First-principles data

compound & symmetry & experimental value & theory & effective isotropic shear modulus μ [GPa] & Young's modulus (isotropic average) [GPa] & isotropic Poisson's ratio & second-order elastic constant C11 [GPa] & second-order elastic constant C12 [GPa] & second-order elastic constant C13 [GPa] \\
\hline
magnesite (magnesium carbonate) & R3̄c & shear modulus 68 GPa (Voigt-Reuss-Hill average of ultrasonic constants), Young's modulus 169.7 GPa (magnesite), Poisson's ratio 0.247 (magnesite), C11 259 GPa (magnesite, 298 K), C12 75.6 GPa (ultrasonic), C13 58.8 GPa (ultrasonic) & DFT (PBEsol) & 65.8 & 165 & 0.253 & 252 & 74.9 & 59.1 \\
zircon-type terbium orthovanadate & - & C11 240 GPa, C12 55 GPa & DFT (PBE) & 48.6 & 129 & 0.330 & 227 & 43.0 & 81.6 \\
sillenite Bi₁₂GeO₂₀ & - & shear modulus 32 GPa, Young's modulus 82 GPa, Poisson's ratio 0.28, C11 128 GPa (point group 23, single crystal), C12 30.5 GPa (single crystal, 300 K) & BLYP & 19.8 & 51.2 & 0.290 & 83.4 & 19.1 & 19.1 \\
caesium silver bismuth chloride double perovskite & Fm3̄m & C11 42.8 GPa (single crystal, 293 K, Brillouin light scattering), C12 21.2 GPa (single crystal, 293 K, Brillouin light scattering) & vdW-DF3-opt2 & 10.9 & 29.3 & 0.340 & 51.6 & 19.9 & 19.9 \\
CsCl-type caesium iodide & Pm3̄m & shear modulus 7.37 GPa (CsCl type, 286 K, Hill average from single-crystal constants, ultrasonic pulse), Young's modulus 18 GPa (cubic, polycrystal, 293 K), Poisson's ratio 0.26 (CsCl type), C11 24.5 GPa (CsCl type, single crystal, 298 K), C12 6.7 GPa (300 K) & PBE0 & 5.99 & 15.0 & 0.252 & 21.9 & 4.2 & 4.2 \\
rock-salt TiN & Fm-3m & shear modulus 173 GPa (Brillouin scattering), Young's modulus 340 GPa, Poisson's ratio 0.22, C11 625 GPa (cubic), C12 165 GPa (cubic) & vdW-DF3-opt2 & 198 & 484 & 0.225 & 630 & 125 & 125 \\
tetragonal titanium dodecaberyllide & - & shear modulus 128 GPa (D2b), Young's modulus 294.9 GPa (polycrystal, nanoindentation), Poisson's ratio 0.099 (D2b) & vdW-DF3-opt2 & 136 & 302 & 0.109 & 357 & 1.1 & 34.5 \\
HfGeO4 & I41/a & - & DFT (PBEsol) & 95.9 & 253 & 0.318 & 425 & 177 & 140 \\
theta-CuAl2 & I4/mcm & shear modulus 41.4 GPa (4.2 K, ultrasonic pulse-echo), Young's modulus 103 GPa, Poisson's ratio 0.34 & r²SCANh & 37.6 & 102 & 0.353 & 206 & 66.8 & 67.4 \\
cubic CABB & - & Young's modulus 22.6 GPa, C11 44.5 GPa (by inelastic x-ray scattering, on a single crystal), C12 19.4 GPa (single crystal, 293 K, Brillouin light scattering) & DFT (r2SCAN) & 9.53 & 25.3 & 0.329 & 41.3 & 16.5 & 16.5 \\
TmZn & Pm-3m & shear modulus 38.1 GPa (single crystal, 300 K, Hill average of measured single-crystal elastic constants), Young's modulus 97 GPa (single crystal, 300 K, Hill average of measured single-crystal elastic constants), Poisson's ratio 0.27 (single crystal, 300 K, Hill average of measured single-crystal elastic constants), C11 103.03 GPa (300 K), C12 55.23 GPa (300 K) & r²SCANh & 44.1 & 110 & 0.248 & 110 & 54.1 & 54.1 \\
rock salt calcium monotelluride & - & - & DFT (PBEsol) & 25.4 & 63.0 & 0.240 & 93.5 & 13.8 & 13.8 \\